First-principles data

crystal  symmetry  system  functional  remark  result  observed
Pt2B  Pnnm  -  r2SCAN  -  D(E) averaged from about 0.2 eV below to about 0.2 eV above EF 0.206 states/eV per atom  -
Cu2In  Cmcm  (001) surface, 6.4 Å film  PBEsol  -  E_vac − EF 4.5 eV  -
FeTa4Zn  No. 124  (101) face, 5.8-Å-thick slab  r2SCAN  -  surface energy 2.7 J m-2  -
Ir2S3  Pbcn  (010) surface, 6.0 Å film  vdW-DF2  doubtful  E_vac − EF 5.3 eV  -
Rb2LiLuCl6  Fm-3m  Se substituting for Cl, 16.7% Se  r2SCAN  -  a 10.36 Å; mean dopant–neighbour distance over the 2 closest atoms 2.680 Å; volume change per atom 3.260 %  -
OTeZr  No. 129  -  SevenNet-0+D3(BJ) (machine-learned potential)  -  V/N 19 Å³/atom  -
Nb7S12  No. 12  2D form, layer count 1  r²SCAN+D3(BJ)  -  E_vac − EF 6.1 eV  -
AlCo2NiPt2  No. 99  (110) face, 7.6-Å-thick slab  HSE06  -  net spin moment 0.8 μ_B/atom  -
Br6Cs2IrLi  No. 164  -  PET-OMAD-S (machine-learned potential)  -  ΔHf -1.3 eV per atom  -
InN  No. 216  -  PBEsol0  -  calculated width of the largest electronic gap close to EF 1.063 eV; calculated energy gap between occupied and unoccupied states 1.063 eV  band gap = 0.61 eV (zincblende, direct)
InSbSe3  No. 156  2D form, layer count 2  rVV10  doubtful  EA 4.8 eV  -
Pb3SSe2  No. 164  (11-20) face, 8.5-Å-thick slab  optB86b-vdW  -  ionization potential (IP) 4.7 eV  -
Ca2SnTe3  No. 164  (11-20) face, 4.5-Å-thick slab  HISS  -  calculated direct gap Eg,dir 2.921 eV  -
Cr5Os2S8W  No. 1  -  MACE-MPA-0 (machine-learned potential)  -  bulk elastic modulus 105 GPa  -
Ba2LaAg6  P6/mmm  (10-10) surface, 7.2 Å film  PBEsol  -  surface energy 0.7 J m-2  -
C6TaV5  No. 12  neutral Va_{C} defect (site 2 of 2), calculated in a cell of 36 atoms  HSE06  -  D(E) averaged from about 0.4 eV below to about 0.4 eV above EF 0.399 states/eV per atom  -
CaMgRb2Sb2  No. 115  neutral Vac_{Rb} defect, calculated in a cell of 24 atoms  PBEsol  doubtful: the moment doesn't fit the electron count, so bands are partly filled on this k-mesh  cell spin magnetic moment 0.805 μB; largest local spin magnetic moment μ_spin 0.089 μB  -
As2MgPd7Te2  No. 139  Ge_{As} defect, 1 of 4 replaced  optB88-vdW  doubtful: it includes the strain energy of another functional's geometry  substitution energy 0.0 eV  -
Bi2Pb2S5  No. 164  -  LDA  doubtful  hole effective mass (harmonic mean over directions) 0.809 m₀  -
chalcopyrite As2SiZn  -  -  HSE06  -  a 7.955 Å; lattice constant b 7.955 Å; lattice constant c 10.92 Å; theoretical density 4.676 g/cm^3; ⟨dNN⟩ 2.388 Å; average distance d_avg from Zn to the 4 nearest atoms 2.465 Å  a = 5.606, c = 10.886 Å (experimental value quoted from earlier work), density = 4.7 g/cm³ (chalcopyrite)
BaIrIn4  Pmma  Ge substituting for In (next to 2 Ir), 1 in 16  PBEsol  -  substitution energy -0.2 eV  -
AlTa2  No. 141  neutral N_{i} defect, calculated in a cell of 24 atoms  PBEsol  -  D(E) averaged from about 0.4 eV below to about 0.4 eV above EF 0.526 states/eV per atom  -
Ba2O8Si3  No. 14  (100) face, 12.4-Å-thick slab  LDA  -  calculated energy gap 3.8 eV  -
CoS4Zr2  No. 8  P_{S} defect (site 4 of 4), with 25% phosphorus  OFR2  -  D(E) averaged from about 0.4 eV below to about 0.4 eV above EF 0.331 states/eV per atom; spin polarization near the Fermi level -65.39 %; cell spin magnetic moment 1.986 μB; largest local spin magnetic moment μ_spin 1.723 μB  -